With B3LYP, we obtain for Ni₂TiSn (space group Fm-3m) an average volume per atom of 14.4 Å^3/atom. Experiment gives it a volume of 14.11 Å³/atom (diffraction). Calculations on BaV₂O₆·H₂O (space group P2₁2₁2₁) with PBEsol yield an average volume per atom of 13.5 Å^3/atom. Calculations on farringtonite Mg3(PO4)2 (space group P21/c) with rev-vdW-DF2 yield an average volume per atom of 12.4 Å^3/atom. Experimentally, it has a volume of 12.18 Å³/atom (diffraction). With BLYP, we obtain for Sr2(VO)3(SeO3)5 (space group Pnma) an average volume per atom of 16.0 Å^3/atom. As measured, Sr2(VO)3(SeO3)5 (Pnma) has a volume of 14.57 Å³/atom (293 K, diffraction). With revTPSS, we obtain for triclinic copper tungstate an average volume per atom of 11.2 Å^3/atom. In the lab, it shows a volume of 11.02 Å³/atom (diffraction). Calculations on gamma-tin nitride with rev-vdW-DF2 yield an average volume per atom of 13.4 Å^3/atom. With revPBE+D3, we obtain for KSb (space group P2₁/c) an average volume per atom of 36.5 Å^3/atom. As measured, it has a volume of 37.95 Å³/atom (diffraction). Calculations on KAg₂SbS₃ (space group P-1) with r²SCAN+rVV10 yield an average volume per atom of 24.2 Å^3/atom. In experiments on it, the volume is 24.70 Å³/atom (293 K, diffraction). With r2SCAN, we obtain for KAg₁₁V₄O₁₆ (space group Pbca) an average volume per atom of 14.3 Å^3/atom. Calculations on Y5Sn3 (space group P63/mcm) with HSEsol yield an average volume per atom of 27.7 Å^3/atom. In the lab, Y5Sn3 (P63/mcm) shows a volume of 28.03 Å³/atom (diffraction). With AM05, we obtain for pyrite-type RuS2 (space group Pa-3) an average volume per atom of 14.4 Å^3/atom. Measurements on it find a volume of 14.72 Å³/atom (diffraction). With vdW-DF3-opt2, we obtain for CrB-type ScSi (space group Cmcm) an average volume per atom of 17.8 Å^3/atom. Calculations on 1T-CrTe2 (space group P-3m1) with revPBE yield an average volume per atom of 39.3 Å^3/atom. With vdW-DF-cx, we obtain for A15 Mo₃Al an average volume per atom of 15.0 Å^3/atom. Calculations on barium nickel tantalate (Ba₃NiTa₂O₉) (space group P-3m1) with PBE+D3 yield an average volume per atom of 13.6 Å^3/atom. Measurements on it find a volume of 13.53 Å³/atom (diffraction). With r2SCAN, we obtain for cadmium tetraphosphide (CdP₄) (space group P2₁/c) an average volume per atom of 20.7 Å^3/atom. Measurements on CdP4 (P21/c) find a volume of 20.67 Å³/atom (diffraction). With vdW-DF3-opt2, we obtain for marcasite-type ruthenium diarsenide an average volume per atom of 16.9 Å^3/atom. As measured, it has a volume of 16.61 Å³/atom (diffraction). With SCAN, we obtain for K₂Sn₂S₅ (space group C2/c) an average volume per atom of 26.6 Å^3/atom. With HSE06, we obtain for EuCdGeS4 (space group Ama2) an average volume per atom of 24.7 Å^3/atom. With HSE06, we obtain for spinel zinc thiochromite an average volume per atom of 17.9 Å^3/atom. When ZnCr2S4 (Fd-3m) is measured, the volume is 17.72 Å³/atom (diffraction). With MS2, we obtain for D022 vanadium trialuminide (space group I4/mmm) an average volume per atom of 14.5 Å^3/atom. Calculations on L21 Rh₂MnSn with SCAN yield an average volume per atom of 15.2 Å^3/atom. Experimentally, Rh2MnSn (Fm-3m) has a volume of 15.20 Å³/atom (diffraction). Calculations on Li2TiGeO5 (space group P4/nmm) with r2SCAN yield an average volume per atom of 10.7 Å^3/atom. With vdW-DF3-opt2, we obtain for B1 rubidium fluoride an average volume per atom of 22.1 Å^3/atom. Measurements on RbF (Fm-3m) find a volume of 22.43 Å³/atom (diffraction). Calculations on CsCl-type LuIr with LDA yield an average volume per atom of 17.7 Å^3/atom. In the lab, LuIr (Pm-3m) shows a volume of 18.50 Å³/atom (diffraction). Calculations on chalcopyrite lithium gallium telluride with vdW-DF3-opt2 yield an average volume per atom of 29.8 Å^3/atom. Calculations on scheelite-type lithium lutetium fluoride with rev-vdW-DF2 yield an average volume per atom of 11.7 Å^3/atom. With r2SCAN, we obtain for half-Heusler YNiSb an average volume per atom of 21.1 Å^3/atom. Experiment gives it a volume of 20.96 Å³/atom (diffraction). With PBEsol, we obtain for rutile (titanium dioxide) an average volume per atom of 10.3 Å^3/atom. In experiments on TiO2 (P42/mnm), the volume is 10.41 Å³/atom (diffraction). Calculations on rocksalt tin telluride (space group Fm-3m) with BEEF-vdW yield an average volume per atom of 34.1 Å^3/atom. Experimentally, SnTe (Fm-3m) has a volume of 31.45 Å³/atom (diffraction). Calculations on trirutile nickel tantalate with r²SCAN0 yield an average volume per atom of 11.2 Å^3/atom. As measured, it has a volume of 11.33 Å³/atom (diffraction). Calculations on HoFeO3 (space group Pnma) with BLYP yield an average volume per atom of 11.7 Å^3/atom. Experimentally, it has a volume of 11.22 Å³/atom (diffraction).